DFT results

r²SCAN+D3 predicts that bismuthinite (bismuth sulfide) (remark: the highest of several in any direction) has a LO phonon at Γ of 306 cm⁻¹. PBE0 gives NaCl-type samarium monotelluride (4f in valence) a spin moment of Sm of 5.93 μB. revPBE+D3 predicts that tetragonal ruthenium dioxide in No. 136 has a volume of 10.5 Å³ per atom. Experimentally, it has a volume of 10.45 Å³/atom (diffraction). LAK predicts that dwornikite (NiSO4·H2O) has a volume of 9.6 Å³ per atom. In experiments on NiSO4·H2O (C2/c), the volume is 9.53 Å³/atom (diffraction).